{"formula": "hexagonal CaAlGe", "sg": "P63/mmc, no. 194", "xc": "isotropic Eliashberg theory in PBEsol", "superconducting critical temperature Tc from the isotropic Eliashberg equations [K]": 0.0}
{"formula": "hexagonal Mg2PtSi", "sg": "P63/mmc, no. 194", "xc": "isotropic Eliashberg theory in PBEsol", "superconducting critical temperature Tc from the isotropic Eliashberg equations [K]": 0.0}
{"formula": "titanium aluminum carbide 312 MAX phase", "xc": "isotropic Eliashberg theory in PBEsol", "superconducting critical temperature Tc from the isotropic Eliashberg equations [K]": 0.0}
{"formula": "BaAg2Tl", "sg": "Pmma", "xc": "isotropic Eliashberg theory in PBEsol", "superconducting critical temperature Tc from the isotropic Eliashberg equations [K]": 0.6}
{"formula": "TaPt2", "sg": "Immm", "xc": "isotropic Eliashberg theory in PBEsol", "superconducting critical temperature Tc from the isotropic Eliashberg equations [K]": 0.3}
{"formula": "KRh2As2", "sg": "I4/mmm", "xc": "isotropic Eliashberg theory in r2SCAN", "superconducting critical temperature Tc from the isotropic Eliashberg equations [K]": 0.0}
{"formula": "orthorhombic HfTaMo", "sg": "Imma, no. 74", "xc": "isotropic Eliashberg theory in PBEsol", "superconducting critical temperature Tc from the isotropic Eliashberg equations [K]": 0.4}
{"formula": "cubic Li3Pb", "sg": "Fm-3m, no. 225", "xc": "isotropic Eliashberg theory in PBEsol", "superconducting critical temperature Tc from the isotropic Eliashberg equations [K]": 0.5}
{"formula": "hexagonal NaPo", "sg": "P63/mmc, no. 194", "xc": "isotropic Eliashberg theory in PBEsol", "superconducting critical temperature Tc from the isotropic Eliashberg equations [K]": 1.2}
{"formula": "Li6SiSb", "sg": "P4/mmm", "xc": "isotropic Eliashberg theory in PBEsol", "superconducting critical temperature Tc from the isotropic Eliashberg equations [K]": 0.0}
{"formula": "tetragonal YbCuSb2", "sg": "P4/nmm, no. 129", "xc": "isotropic Eliashberg theory in PBEsol", "superconducting critical temperature Tc from the isotropic Eliashberg equations [K]": 0.0}
{"formula": "orthorhombic YAlC", "sg": "Cmcm, no. 63", "xc": "isotropic Eliashberg theory in PBEsol", "superconducting critical temperature Tc from the isotropic Eliashberg equations [K]": 0.0}
{"formula": "tetragonal SrPdGe3", "sg": "I4mm, no. 107", "xc": "isotropic Eliashberg theory in PBEsol", "superconducting critical temperature Tc from the isotropic Eliashberg equations [K]": 0.5, "measured": "superconducting temperature 1.5 K (BaNiSn3 type, polycrystal, resistivity)"}
{"formula": "Tb3As2S", "sg": "Immm", "xc": "isotropic Eliashberg theory in r2SCAN", "superconducting critical temperature Tc from the isotropic Eliashberg equations [K]": 0.0}
{"formula": "LaYSn6", "sg": "Fm-3m", "xc": "isotropic Eliashberg theory in r2SCAN", "superconducting critical temperature Tc from the isotropic Eliashberg equations [K]": 5.9}
{"formula": "trigonal BiPtTe", "sg": "P3m1, no. 156", "xc": "isotropic Eliashberg theory in PBEsol", "superconducting critical temperature Tc from the isotropic Eliashberg equations [K]": 1.0, "measured": "BiPtTe (pyrite type): superconducting temperature 1.15 K"}
{"formula": "RaAu2", "sg": "P6/mmm", "xc": "isotropic Eliashberg theory in PBEsol", "superconducting critical temperature Tc from the isotropic Eliashberg equations [K]": 0.0}
{"formula": "B19 AuCd", "xc": "isotropic Eliashberg theory in PBEsol", "superconducting critical temperature Tc from the isotropic Eliashberg equations [K]": 0.0}
{"formula": "cubic LiIrGa2", "sg": "Fm-3m, no. 225", "xc": "isotropic Eliashberg theory in PBEsol", "superconducting critical temperature Tc from the isotropic Eliashberg equations [K]": 3.7, "measured": "superconducting temperature 2.94 K (by heat capacity, on a polycrystal)"}
{"formula": "BaGeSi", "sg": "P3m1", "xc": "isotropic Eliashberg theory in PBEsol", "superconducting critical temperature Tc from the isotropic Eliashberg equations [K]": 0.0}
{"formula": "Ni5GaP", "sg": "P4/mmm", "xc": "isotropic Eliashberg theory in PBEsol", "superconducting critical temperature Tc from the isotropic Eliashberg equations [K]": 0.0}
{"formula": "tetragonal Ba2AgS2Br2", "sg": "I4/mmm, no. 139", "xc": "isotropic Eliashberg theory in PBEsol", "superconducting critical temperature Tc from the isotropic Eliashberg equations [K]": 0.0}
{"formula": "hexagonal BaTl3", "sg": "P63/mmc, no. 194", "xc": "isotropic Eliashberg theory in PBEsol", "superconducting critical temperature Tc from the isotropic Eliashberg equations [K]": 2.0}
{"formula": "rhombohedral Li4CuAs2", "sg": "R3m, no. 160", "xc": "isotropic Eliashberg theory in PBEsol", "superconducting critical temperature Tc from the isotropic Eliashberg equations [K]": 0.0}
{"formula": "LaRh4Al6", "sg": "P-6m2", "xc": "isotropic Eliashberg theory in PBEsol", "superconducting critical temperature Tc from the isotropic Eliashberg equations [K]": 0.3}
{"formula": "L21 Rh2CuSn", "xc": "isotropic Eliashberg theory in PBEsol", "superconducting critical temperature Tc from the isotropic Eliashberg equations [K]": 0.0}
{"formula": "trigonal LiBe2P2", "sg": "P-3m1, no. 164", "xc": "isotropic Eliashberg theory in PBEsol", "superconducting critical temperature Tc from the isotropic Eliashberg equations [K]": 4.4}
{"formula": "cubic SrMgRhH6", "sg": "F-43m, no. 216", "xc": "isotropic Eliashberg theory in PBEsol", "superconducting critical temperature Tc from the isotropic Eliashberg equations [K]": 42.0}
{"formula": "tetragonal ScZrN2", "sg": "P4/mmm, no. 123", "xc": "isotropic Eliashberg theory in PBEsol", "superconducting critical temperature Tc from the isotropic Eliashberg equations [K]": 0.6}
{"formula": "Li2SnGe", "sg": "P4/mmm", "xc": "isotropic Eliashberg theory in PBEsol", "superconducting critical temperature Tc from the isotropic Eliashberg equations [K]": 2.3}
{"formula": "orthorhombic LaReSi2", "sg": "Cmcm, no. 63", "xc": "isotropic Eliashberg theory in PBEsol", "superconducting critical temperature Tc from the isotropic Eliashberg equations [K]": 0.5}
{"formula": "orthorhombic CaPdCd2", "sg": "Cmcm, no. 63", "xc": "isotropic Eliashberg theory in PBEsol", "superconducting critical temperature Tc from the isotropic Eliashberg equations [K]": 0.0}